Calculations on Sr6SnGeO2 (Imm2) with BLYP+D3(BJ) yield a formation energy of -1.87 eV per atom. With GGA-PBE, we obtain for LaZnPO (P4/nmm) a softest optical mode frequency at q = 0 (negative if unstable) of 59.38 cm^-1. Calculations on AlGa$_{2}$As$_{3}$ (P3m1) with GGA-PBE yield an electron effective mass of 0.04 m_0. With GGA-PBE, we obtain for a sheet of BiSb5Te9 (+2% uniaxial strain along a shortest lattice vector) an ionization potential of 5.11 eV. Experimentally, SnS2 (P-3m1) has a band gap of 2.22 eV (single crystal, n-type, grown by chlorine vapor transport). Calculations on berndtite (SnS$_{2}$) (P$\bar{3}$m1) (+1% axial strain along [1$\bar{1}$00] at fixed cross-section) with r2SCAN+D3(BJ) yield a calculated electronic band gap of 1.71 eV. With GGA-PBE, we obtain for Au$_{2}$LiSb$_{2}$ (I4/mmm) (external pressure of 1 GPa) a D$_{calc}$ of 8.518 g/cm³, an average nearest-neighbour interatomic distance of 2.936 Å, a distance from gold to the closest atom in its first coordination shell of 2.791 Å, a maximum distance from Au to its first-shell neighbors of 2.791 Å and a volume change of -2.362 %. Calculations on Fe$_{6}$CoMn (R$\bar{3}$m) with MACE-MPA-0 (machine-learned potential) yield a formation energy of 0.03 eV per atom. Calculations on TiHfZr$_{2}$O$_{8}$ (P1) ((100) in-plane biaxial strain of -0.5%) with SevenNet-l3i5 (machine-learned potential) yield a volume of 11.6 A^3/atom. Calculations on zinc blende AlN ([001] axis strained uniaxially by +1%) with GGA-PBE yield an elastic strain energy of 0.595 meV/atom and a uniaxial stress (+ tensile, − compressive) of 1.859 GPa. Calculations on Pb2CuZnO4 (P4/mmm) with r²SCAN yield a volume of 15.8 A^3/atom. Calculations on GeSSe (P1) with LDA (remark: doubtful: it includes the strain energy of another functional's geometry) yield a relative energy E$_{rel}$ (reference: I212121 ordering) of 1.053 meV/atom. With GGA-PBE, we obtain for VBi$_{2}$AsO$_{8}$ (I$\bar{4}$) ((110) in-plane biaxial strain of +0.8%) a lattice parameter c of 11.90 Å, a D$_{calc}$ of 7.023 g/cm³, an average nearest-neighbour interatomic distance of 1.854 Å, a distance from vanadium to the closest atom in its first coordination shell of 1.740 Å, a maximum distance from V to its first-shell neighbors of 1.752 Å and a (110) out-of-plane strain of -0.717 %. With rev-vdW-DF2, we obtain for CdI2-type SnSe$_{2}$ a softest optical mode frequency at q = 0 (negative if unstable) of 119.6 cm^-1. Calculations on Ti$_{3}$ZrO$_{8}$ (P$\bar{4}$m2) ((001) in-plane biaxial strain of -1.2%) with rigid-ion Morse (force field) yield an elastic strain energy of 3.857 meV/atom and an avg. in-plane stress (+ = tension) of -4.237 GPa. Calculations on HgCd$_{2}$STe$_{2}$ (Imm2) ([001] axis strained uniaxially by +1.6%) with GGA-PBEsol yield an elastic strain energy of 0.547 meV/atom and a uniaxial stress (+ tensile, − compressive) of 0.383 GPa. With GGA-PBE, we obtain for Ga$_{2}$Ni$_{6}$Ho$_{3}$ (Im$\bar{3}$m) a volume of 15.8 A^3/atom. With GGA-PBEsol, we obtain for HfLi$_{8}$O$_{6}$ (R$\bar{3}$) (remark: without LO-TO splitting) a highest optical phonon frequency at Γ of 679 cm^-1. With r²SCAN, we obtain for Pb3HfTi2O9 (Cmmm) (at 4 GPa) a volume of 12.6 A^3/atom. Calculations on NbGaC$_{2}$ (P6$_{3}$mc) with LAK yield an electron effective mass of 0.32 m_0. When unstrained Cu (Fm-3m) is measured, the volume is 11.81 Å³/atom (diffraction). With CHGNet 0.3.0 (machine-learned potential), we obtain for Cu (Fm$\bar{3}$m) ((001) in-plane biaxial strain of -0.8%) a volume of 11.8 A^3/atom. Calculations on HfTe$_{2}$ (P$\bar{3}$m1) with PBE+D3(BJ) yield a near-Fermi-level density of states (DOS, window half-width ≈ 0.2 eV) of 0.298 states/eV per atom, an average electron speed at the Fermi level of 5.149 10⁵ m/s, a ħω_p (directional average) of 2.920 eV, an ω$_{p}$ (basal plane) of 3.310 eV, a Drude plasma frequency for light polarized along c of 1.915 eV and an orientation-averaged ρλ product of 32.65 10⁻¹⁶ Ω m². Calculations on GeBiSbSe$_{4}$ (R3m) with PET-OMat-S (machine-learned potential) (remark: doubtful: it relaxed to a cell whose proportions differ from the given one's by over 8%) yield a G$_{H}$ of 10.45 GPa, an E$_{VRH}$ of 28.62 GPa, an elastic constant C$_{11}$ of 66.46 GPa, an elastic constant C$_{12}$ of 32.52 GPa, an elastic constant C$_{13}$ of 29.58 GPa and an elastic constant C$_{33}$ of 35.23 GPa. Calculations on ZrNa$_{3}$F$_{8}$ (Cmcm) with SevenNet-l3i5+D3(BJ) (machine-learned potential) yield a softest optical mode frequency at q = 0 (negative if unstable) of 25.88 cm^-1. With LDA (VWN), we obtain for Cd$_{2}$SSe (R$\bar{3}$m) an average electron speed at the Fermi level of 3.703 10⁵ m/s. Measurements on MoK2Cl6 (Fm-3m) find a volume of 26.55 Å³/atom (diffraction). Calculations on MoK$_{2}$Cl$_{6}$ (Fm$\bar{3}$m) with WC yield a volume of 26.0 A^3/atom. Calculations on Ga3AlP4 (Amm2) (at 6 GPa) with rSCAN yield an orientationally averaged effective hole mass (harmonic average) of 0.268 m_0. Calculations on PtHfS$_{4}$ (P2/m) ((100) in-plane biaxial strain of -2%) with optB88-vdW yield a calculated electronic band gap of 0.66 eV. With LDA, we obtain for HgCs$_{2}$F$_{4}$ (I4/mmm) ((001) in-plane biaxial strain of -1.5%) (remark: without LO-TO splitting) a highest optical phonon frequency at Γ of 415 cm^-1. Calculations on Ti$_{2}$Ni$_{2}$N$_{3}$F$_{3}$ (R3) with GGA-PBE yield an a of 5.173 Å, a lattice parameter c of 14.87 Å, a D$_{calc}$ of 4.514 g/cm³, an average nearest-neighbour interatomic distance of 1.969 Å, a distance from titanium to the closest atom in its first coordination shell of 1.920 Å and a maximum distance from Ti to its first-shell neighbors of 2.090 Å. With PBE+D3, we obtain for Ga$_{5}$InSe$_{4}$S$_{2}$ (Cm) ((100) in-plane biaxial strain of +1.2%) an orientationally averaged effective hole mass (harmonic average) of 0.245 m_0. Calculations on VNb$_{2}$Ti$_{2}$N$_{5}$ (I4mm) ((100) in-plane biaxial strain of -1%) with SCAN yield a near-Fermi-level density of states (DOS, window half-width ≈ 0.2 eV) of 0.485 states/eV per atom. Calculations on TiHfO$_{4}$ (C2/m) with GGA-PBE yield a volume of 13.0 A^3/atom.